Calculated properties

tetragonal GaZnAg in I4mm, no. 107 was studied in PBEsol, where its density of states within about 0.4 eV of the Fermi level equals 0.231 states/eV per atom.
Substitutional gold on the calcium site in pyrochlore Ta2Ca2O7 (1 in 8) was studied in r2SCAN, where its lattice constant a equals 10.46 Å, its mean distance from the doped site to its 2 nearest neighbours equals 2.069 Å and its change in volume per atom equals 0.063 %.
A neutral Ag-on-Sn antisite in Ag3SnSe3 in R-3 (28-atom cell) was studied in r2SCAN, where its mean outward shift of the defect site's first shell of neighbours equals -0.041 Å and its largest shift of a host atom equals 0.935 Å.
Substitutional rhodium on the gallium site in wurtzite GaAs in P63mc, no. 186 (1 in 24) was studied in r2SCAN, where its computed gap between filled and empty levels equals 0.163 eV.
Substitutional bromine on the chlorine site in monoclinic CsClF2 in C2/m, no. 12 (1 in 8) was studied in r2SCAN, where its substitution energy equals -0.42 eV.
Within r²SCAN+SOC, tetragonal RuSc4Mg3 in P4/mmm, no. 123 is found to have a density of states within about 0.4 eV of the Fermi level of 0.730 states/eV per atom.
Within Stillinger-Weber (force field), wurtzite CdTe in P63mc, no. 186 is found to have a volume of 34.0 Å³ per atom. Experimentally, CdTe (F-43m) has a volume of 34.01 Å³/atom (diffraction).
TaSiC2 in R3m was studied in LAK (remark: doubtful: the average over energy may be far from the value at the Fermi level itself, and can even change the other way), where its density of states within about 0.4 eV of the Fermi level equals 0.303 states/eV per atom.
Substitutional strontium on the bismuth site in rhombohedral FeBiO3 in R3c, no. 161 (1 in 8) was studied in PBEsol (remark: doubtful: the cell isn't fully relaxed), where its substitution energy equals -3.73 eV.
Within EAM (force field), trigonal Ni3PdPt2 in P3m1, no. 156 (remark: without LO-TO splitting) is found to have a highest zone-center phonon of 276 cm⁻¹.
Substitutional manganese on the silver site in chalcopyrite GaAgS2 (1 in 8) was studied in HSE06 (remark: doubtful: the moment doesn't fit the electron count, so bands are partly filled on this k-mesh), where its computed widest gap near the Fermi level equals 2.047 eV, its computed gap between filled and empty levels equals 0.000 eV, its net spin moment of the cell equals 4.25 μB and its largest spin moment on one atom equals 4.309 μB. Experimentally, undoped GaAgS2 (chalcopyrite, I-42d) has a band gap of 2.64 eV.
Within PBEsol, the (0001) hexagonal InPd3 surface in P63/mmc, no. 194 (11.3 Å film) is found to have a work function of 4.89 eV.